{"compound": "Na2MnGeS4", "space_group": "I-42m", "system": "-2.4% biaxial strain in the (110) plane", "method": "MACE-MPA-0 (machine-learned potential)", "energy relative to the unstrained cell [meV/atom]": 5.721, "mean in-plane stress, positive in tension [GPa]": -1.814}
{"compound": "ordered Sn₀.₅Ge₀.₃Si₀.₂", "space_group": "Cm", "method": "PBE+D3(BJ)", "remark": "doubtful: it includes the strain energy of another functional's geometry", "formation energy [eV/atom]": 0.09}
{"compound": "NiCoHfSi₂", "space_group": "I4̄m2", "system": "-1.6% isotropic strain within the (001) plane", "method": "GGA-PBEsol", "density of states within about 0.2 eV of the Fermi level [states/eV per atom]": 0.701, "energy relative to the unstrained cell [meV/atom]": 5.847, "mean in-plane stress, positive in tension [GPa]": -4.737}
{"compound": "Al₈CuAg₃", "space_group": "C222", "system": "-0.8% isotropic strain within the (001) plane", "method": "r²SCAN", "remark": "doubtful", "density of states within about 0.4 eV of the Fermi level [states/eV per atom]": 0.285, "energy relative to the unstrained cell [meV/atom]": 1.068}
{"compound": "AlAgSeS", "space_group": "I2₁2₁2₁", "method": "PBE0@PBE", "calculated smallest direct gap [eV]": 3.437}
{"compound": "Al₂Cu₂Ag", "space_group": "R3m", "method": "SevenNet-l3i5 (machine-learned potential)", "remark": "without LO-TO splitting", "highest zone-center phonon frequency [cm-1]": 317}
{"compound": "GeSi2", "space_group": "I-4m2", "system": "-2% uniaxial strain along [001]", "method": "PET-OMAD-S (machine-learned potential)", "energy relative to the unstrained cell [meV/atom]": 2.322, "uniaxial stress, positive in tension [GPa]": -1.735}
{"compound": "rutile vanadium dioxide", "method": "GGA-PBE", "density of states within about 0.4 eV of the Fermi level [states/eV per atom]": 0.544, "spin polarisation near the Fermi level [%]": 85.35, "largest spin moment on one atom [μB]": 1.051, "energy relative to the I4/m structure [meV/atom]": -35.24}
{"compound": "Fe5Co4Pd", "space_group": "P4/mmm", "system": "+2% biaxial strain in the (001) plane, other dimensions held", "method": "vdW-DF-C09", "remark": "doubtful: the k-mesh, or the interpolation on it, may be too coarse", "density of states within about 0.2 eV of the Fermi level [states/eV per atom]": 0.730, "spin polarisation near the Fermi level [%]": -58.53}
{"compound": "NbTaVC₃", "space_group": "P3̄m1", "system": "P3̄m1 ordered phase, 33% dissimilar pairs", "method": "GGA-PBEsol", "volume [Å³/atom]": 10.3}
{"compound": "ZnMn₂CdS₄", "space_group": "Pm", "method": "GGA-PBE", "remark": "not the ground state", "density [g/cm³]": 3.824, "mean distance to the nearest neighbour [Å]": 2.412, "lattice constant a [Å]": 6.899, "lattice constant b [Å]": 3.995, "lattice constant c [Å]": 6.964, "β of the conventional cell [°]": 109.8}
{"compound": "breathing pyrochlore Cr₄GaCuS₈", "method": "vdW-DF-cx", "largest spin moment on one atom [μB]": 2.997, "measured": "ordered moment = 2.47 μB (for Cr, 2 K, powder neutron diffraction)"}
{"compound": "ordered AlSe₀.₇₅S₀.₂₅", "space_group": "Pm", "method": "PBE+D3(BJ)", "lowest optical phonon at the zone centre (negative if imaginary) [cm⁻¹]": 65.01}
{"compound": "baddeleyite-type titanium dioxide", "system": "+3% isotropic strain within the (100) plane", "method": "WC", "remark": "doubtful: it includes the strain energy of another functional's geometry", "energy relative to the unstrained cell [meV/atom]": 17.80}
{"compound": "kawazulite (Bi₂SeTe₂)", "method": "PET-OMat-S (machine-learned potential)", "remark": "doubtful: it includes the strain energy of another functional's geometry", "formation energy [eV/atom]": -0.29, "measured": "formation enthalpy = -101.6 kJ/mol (powder, 298 K, EMF of concentration cells)"}
{"compound": "Al₂CuAg", "space_group": "P4mm", "system": "+3% uniaxial strain parallel to [100]", "method": "GGA-PBEsol", "calculated band gap [eV]": 0.00}
{"compound": "layered lithium nickel oxide", "system": "at p = 5 GPa", "method": "GGA-PBE", "lattice constant a [Å]": 2.867, "lattice constant c [Å]": 13.95, "density [g/cm³]": 4.898, "mean distance to the nearest neighbour [Å]": 1.992, "mean distance from the Li site to its 6 nearest neighbours [Å]": 2.089, "measured": "LiNiO2 (R-3m) at ambient pressure: density = 4.8 g/cm³; LiNiO2 (α-NaFeO2 type, R-3m) at ambient pressure: a = 2.878, c = 14.19 Å"}
{"compound": "Ru2PtAg", "space_group": "P3m1", "system": "-3% biaxial strain in the (0001) plane", "method": "r²SCAN", "strain normal to the (0001) plane [%]": 2.413}
{"compound": "Bi₂NaKO₆", "space_group": "R3", "method": "GGA-PBE", "remark": "doubtful", "hole mass (harmonic mean over directions) [m_e]": 6.014}
{"compound": "NbRuSr₂O₆", "space_group": "C2/m", "system": "+2% uniaxial strain parallel to [010]", "method": "r²SCAN", "density of states within about 0.2 eV of the Fermi level [states/eV per atom]": 0.294, "spin polarisation near the Fermi level [%]": -99.86, "largest spin moment on one atom [μB]": 0.822}
{"compound": "ordered CdSe₀.₅Te₀.₅", "space_group": "P4̄m2", "system": "(001) plane strained biaxially by -2.4%, remaining dimensions unchanged", "method": "PBE+SOC", "lowest optical phonon at the zone centre (negative if imaginary) [cm⁻¹]": 21.48}
{"compound": "Ir₂SrPbO₆", "space_group": "P6̄m2", "method": "LAK", "formation energy [eV/atom]": -1.38}
{"compound": "Zn₄PbS₅", "space_group": "I4̄m2", "system": "fixed CdZn₄S₅ cell", "method": "GGA-PBEsol", "calculated smallest direct gap [eV]": 1.550}
{"compound": "zinc tungstate (ZnWO₄)", "space_group": "P2/c", "system": "-1% uniaxial strain parallel to [010]", "method": "GGA-PBE", "calculated band gap [eV]": 2.86}
{"compound": "Sn₂PbAu₂Zn", "space_group": "R3m", "method": "MACE-MPA-0 (machine-learned potential)", "volume [Å³/atom]": 25.2}
{"compound": "WVO₅", "space_group": "I4mm", "method": "revPBE", "remark": "doubtful: it includes the strain energy of another functional's geometry", "formation energy [eV/atom]": -2.11}
{"compound": "NbPF", "space_group": "Cmmm", "system": "-3.6% uniaxial deformation along [010], cell otherwise fixed", "method": "GGA-PBEsol", "density of states within about 0.2 eV of the Fermi level [states/eV per atom]": 0.467, "uniaxial stress, positive in tension [GPa]": -16.16}
{"compound": "RuTiSr₂O₆", "space_group": "I4/m", "system": "+0.8% isotropic strain within the (001) plane", "method": "MACE-MPA-0 (machine-learned potential)", "energy relative to the unstrained cell [meV/atom]": 1.155, "mean in-plane stress, positive in tension [GPa]": 1.841}
{"compound": "MoPtS₄", "space_group": "Imma", "method": "PET-MAD-S 1.6 (machine-learned potential)", "volume [Å³/atom]": 19.5}
{"compound": "K2NaScF6", "space_group": "P4/mmm", "system": "P4/mmm order with 33% unlike pairs", "method": "r²SCAN", "remark": "doubtful: it includes the strain energy of another functional's geometry", "energy relative to the Fm-3m order [meV/atom]": 95.85}
{"compound": "SnRuSr₂O₆", "space_group": "P4/mcc", "method": "GGA-PBEsol", "volume [Å³/atom]": 12.6}
{"compound": "aluminum fluoride (AlF₃)", "space_group": "Pm3̄m", "method": "PBE+D3(BJ)", "static dielectric constant": 4.8, "measured": "AlF3 (R-3c): static permittivity = 6"}